Simulation summary

At the r²SCAN+D4 level, tetragonal ordered MgSe0.25Te0.75 (I-42m) (-0.8% isotropic strain within the (001) plane) shows a mean electronic relative permittivity of 4.830, a long-wavelength refractive index (mean over directions) of 2.198 and a birefringence (extraordinary less ordinary index) of 0.008.

At the LDA level, orthorhombic BeZnS2 (Pmn21) (remark: doubtful: it includes the strain energy of another functional's geometry) shows a formation energy of -1.02 eV per atom.

According to r²SCAN+D3(BJ), monoclinic Hf2ZrS2Se4 (C2/m) (-1% isotropic strain within the (001) plane) has a lattice constant a of 13.73 Å, a lattice constant b of 3.686 Å, a lattice constant c of 8.907 Å, a density of 6.331 g/cm³, a mean distance to the nearest neighbour of 2.608 Å and a shortest distance from Hf to its first shell of neighbours of 2.534 Å.

According to r2SCAN, KTlPb2Br6 (R3) has an electron effective mass of 0.83 electron masses.

As measured, TiPdGe (P-62m) has a volume of 15.52 Å³/atom (293 K, diffraction). At the PET-MAD-S 1.6 (machine-learned potential) level, hexagonal TiPdGe (P-62m) shows a volume of 15.5 Å³ per atom.

In the lab, unstrained InTe (Fm-3m) shows a volume of 29.22 Å³/atom (diffraction). At the r2SCAN level, indium monotelluride-II ([111] axis strained uniaxially by -1%) shows a volume of 30.1 Å³ per atom.

At the PBEsol level, tetragonal Ru3ZnGa2 (P4/mmm) shows a lowest optical phonon at the zone centre (negative if imaginary) of 114.2 cm⁻¹.

According to r2SCAN, Rb2Cd2SSe2 (C2/m) has a volume of 31.6 Å³ per atom.

According to r2SCAN, trigonal ordered Cs0.5K0.5NaTe (P-3m1) (remark: without LO-TO splitting) has a highest zone-center phonon of 171 cm⁻¹.

At the PET-OMat-S (machine-learned potential) level, tetragonal PdSi (palladium monosilicide) (P4/nmm) shows a lowest optical phonon at the zone centre (negative if imaginary) of 124.1 cm⁻¹.

At the r²SCAN0 level, rhombohedral BeZnTe2 (R3m) (ε_biax = +2.4% in the (0001) plane, all other strains zero) shows a calculated band gap of 3.65 eV.

At the SevenNet-l3i5 (machine-learned potential) level, rhombohedral ordered Mg0.5Zn0.5S0.75Te0.25 (R3m) (+0.75% isotropic strain within the (0001) plane) shows a volume of 24.2 Å³ per atom.

At the OFR2 level, tetragonal Rh2PdGa (I4/mmm) shows a density of states within about 0.2 eV of the Fermi level of 1.285 states/eV per atom and a mean Fermi velocity of 2.271 10⁵ m/s.

At the r2SCAN level, triclinic LiC2HO2 (P-1) ([100] axis strained uniaxially by +3%) shows a lowest optical phonon at the zone centre (negative if imaginary) of 109.1 cm⁻¹, a mean electronic relative permittivity of 2.626 and a long-wavelength refractive index (mean over directions) of 1.621.

At the PBEsol level, RbK3S2 (P-4m2) shows a hole mass (harmonic mean over directions) of 2.723 m_e, a shear modulus (Hill average) of 9.17 GPa, a Young's modulus (Hill average) of 23.75 GPa, an elastic constant C11 of 31.27 GPa and an elastic constant C12 of 15.17 GPa.

At the HSE06 level, orthorhombic Sr2Ag2Al (Immm) (remark: without LO-TO splitting) shows a highest zone-center phonon of 216 cm⁻¹.

According to PBEsol, monoclinic SrAs3 (strontium triarsenide) (C2/m) (remark: without LO-TO splitting) has a highest zone-center phonon of 237 cm⁻¹.

At the PBEsol level, tetragonal SrPtPb3 (I4mm) (P = 5 GPa) shows a density of states within about 0.2 eV of the Fermi level of 0.319 states/eV per atom.

At the PBEsol+SOC level, tetragonal UNBr (uranium nitride bromide) (P4/nmm) shows a largest spin moment on one atom of 1.538 μB and a largest orbital moment on one atom, in size of 1.537 μB.

At the HSE06 level, orthorhombic Si2CN4 (Aea2) (-0.5% isotropic strain within the (001) plane) shows a calculated band gap of 5.81 eV.

According to r2SCAN, rhombohedral ordered Ca0.2Sr0.8 (R-3m) has a density of states within about 0.2 eV of the Fermi level of 1.530 states/eV per atom, a Drude plasma energy (mean over directions) of 2.062 eV, a Drude plasma energy (in the basal plane) of 2.036 eV, a Drude plasma energy (along c) of 2.114 eV, a resistivity times mean free path, ρλ (mean over directions) of 35.42 10⁻¹⁶ Ω m² and a resistivity times mean free path, ρλ (in the basal plane) of 34.90 10⁻¹⁶ Ω m².

At the HSE06 level, tetragonal LaRu2SiAs (I4mm) (+0.5% isotropic strain within the (001) plane) shows a lowest optical phonon at the zone centre (negative if imaginary) of 119.3 cm⁻¹.

According to r2SCAN, tetragonal Cs2CaCdP2 (P-4m2) has an electron effective mass of 0.22 electron masses.

At the HISS level, MgPtAl5 (P4/mmm) shows a calculated band gap of 0.00 eV.